Calculated properties

DFT (r2SCAN) predicts that the (0 1 0) face of Pd3Ag2Sn (Cmmm, #65) (6.1 Å film) has a theoretical band gap of 0.00 eV.
In experiments on GaP0.5As0.5 (alloy, F-43m), the smallest direct gap is 2.04 eV (polycrystal, 1e+17 carriers per cm³, 300 K, electroreflectance). MS-B86bl gives the (010) surface of Ga2PAs (P21/m) (13.7 Å film) a theoretical minimum direct band gap of 0.957 eV.
DFT (r2SCAN) gives a neutral O interstitial in HfNb2IrO8 (Cmmm) (24-atom cell) a maximum host-atom displacement Δr_max of 1.144 Å.
optB86b-vdW gives a neutral vacancy on the La sublattice (site 2 of 3) in La3LuO6 (Pm, #6) (30-atom cell) (remark: doubtful) a cell spin magnetic moment of 3.001 μ_B.
rVV10 predicts that Ni3GeTe2 (P63/mmc) has a compression modulus of 56 GPa.
hybrid DFT (HSE06) predicts that Ba2CaB2Se5S (P1, #1) has a theoretical band gap of 2.68 eV.
PET-OMat-S (machine-learned potential) gives the (1 0 1) face of Nb3IrPt2 (P4/mmm, #123) (8.2 Å film) a surface energy per unit area of 2.35 J m⁻².
Experiment gives undoped ZnTiO3 (R-3) a band gap of 3.06 eV. DSH predicts that a substitutional Zr impurity at the Ti site in LiNbO3-type ZnTiO3 (1 in 8) has a theoretical largest gap near EF of 5.683 eV and a theoretical energy separation between the highest filled and lowest empty states of 5.683 eV.
DFT (r2SCAN) gives the (1 1 0) face of TiHfCN (P4/mmm, #123) (6.6 Å film) a surface energy per unit area of 1.70 J m⁻².
DFT-PBEsol predicts that In2AlAs2Sb (Cm) has a theoretical energy separation between the highest filled and lowest empty states of 0.000 eV.
DFT-PBEsol gives Mg3Ge2 (P43212, #96) an enthalpy of formation of -0.16 eV per atom.
r²SCAN+rVV10 gives a substitutional Zn impurity at the Al site in ScFe2Al4 (I4/mmm, #139) (1 in 16) a D(E) averaged from about 0.4 eV below to about 0.4 eV above EF of 0.527 states/eV per atom, a degree of spin polarisation around EF of -14.16 %, a cell spin magnetic moment of 16.92 μ_B and a largest local magnetic moment (spin contribution) of 2.385 μ_B.
DFT (r2SCAN) gives a substitutional Cl impurity at the P site in rocksalt InP (1 in 16) an energy of substitution of -2.30 eV.
DFT (r2SCAN) gives the (1 0 0) face of LaPd4Sn2 (P42/mnm, #136) (12.0 Å film) (remark: doubtful: it includes the strain energy of another functional's geometry) a surface energy per unit area of 1.36 J m⁻².
DFT (r2SCAN) gives neutral F at an interstitial site in ordered PbSe0.5Te0.5 (Pmmn, #59) (32-atom cell, from the pure elements) a formation energy of -2.18 eV.
DFT (r2SCAN) gives the (110) surface of Fe2Ni5 (C2/c) (8.0 Å film) a surface energy per unit area of 2.44 J m⁻².
hybrid DFT (HSE06) predicts that Cl substituting for S (next to 1 Cu, 1 Hf and 2 Sc) in ScCuHfS4 (Imma) (1 in 16) (remark: doubtful: it includes the strain energy of another functional's geometry) has an energy of substitution of 0.16 eV.
MS1 predicts that LiBa2Fe2N3 (C2/c, #15) has a D(E) averaged from about 0.4 eV below to about 0.4 eV above EF of 0.168 states/eV per atom and a largest local magnetic moment (spin contribution) of 2.316 μ_B.
EAM (force field) gives Fe4Pt5Ni (P4/mmm) a compression modulus of 213 GPa.
DFT (r2SCAN) gives Co3Ni3Si4 (Pmm2, #25) a unit cell dimension a of 3.783 Å, a b-axis length of 4.746 Å and a unit-cell edge length c of 6.542 Å.
DFT (LDA) predicts that Te substituting for Se (8-fold site) in CmSe2 (P4/nmm) (1 in 16) has a D(E) averaged from about 0.4 eV below to about 0.4 eV above EF of 0.315 states/eV per atom, a degree of spin polarisation around EF of -43.12 %, a cell spin magnetic moment of 54.94 μ_B and a largest local magnetic moment (spin contribution) of 6.629 μ_B.
DFT (r2SCAN) gives a substitutional N impurity at the B site (next to 5 B and 1 C) in boron carbide (B13C2) (1 in 52) an energy of substitution of 0.29 eV.
DFT (r2SCAN) predicts that a neutral Lu-on-Pb antisite defect in LuPb2SbO6 (C2/m, #12) (30-atom cell) has an average outward breathing displacement of the defect's nearest neighbours of -0.364 Å and a maximum host-atom displacement Δr_max of 0.500 Å.
WC predicts that a neutral Zr vacancy in Be17Zr2 (R-3m) (38-atom cell) has a D(E) averaged from about 0.4 eV below to about 0.4 eV above EF of 0.184 states/eV per atom.
hybrid DFT (HSE06) predicts that a substitutional F impurity at the O site (site 4 of 5) in Li2UMo2O10 (P-1, #2) (5% F) has a theoretical largest gap near EF of 2.591 eV, a theoretical energy separation between the highest filled and lowest empty states of 1.842 eV, a cell spin magnetic moment of 1 μ_B and a largest local magnetic moment (spin contribution) of 0.386 μ_B.
DFT (r2SCAN) predicts that a substitutional Pb impurity at the In site (site 4 of 4) in In4Ga4As7Sb (Pm, #6) (1 in 8) has an energy of substitution of 1.37 eV.
DFT (LDA) gives a neutral vacancy on the Sc sublattice in Sc2CS (R-3m, #166) (28-atom cell, from the pure elements) (remark: doubtful: it includes the strain energy of another functional's geometry) a formation energy of 7.84 eV.
hybrid DFT (HSE06) predicts that Sr2Si (Pnma, #62) has a theoretical minimum direct band gap of 0.753 eV.
vdW-DF-C09 gives CaAu2Zn5 (Immm, #71) (remark: doubtful: it includes the strain energy of another functional's geometry) an enthalpy of formation of -0.24 eV per atom.
rev-vdW-DF2 gives the (0 1 0) face of Pt2Cu (Cmcm, #63) (11.5 Å film) a surface energy per unit area of 2.42 J m⁻².
BEEF-vdW gives the (1 0 0) face of BaRuZnP (P4/nmm, #129) (7.9 Å film) a D(E) averaged from about 0.2 eV below to about 0.2 eV above EF of 0.613 states/eV per atom.
Measurements on KFeO2 (Pbca) find an ordered moment of 3.91 μB (for Fe, neutron powder diffraction). hybrid DFT (HSE06) gives KFeO2 (I-42d) a theoretical largest gap near EF of 4.622 eV, a theoretical energy separation between the highest filled and lowest empty states of 4.622 eV and a largest local magnetic moment (spin contribution) of 3.870 μ_B.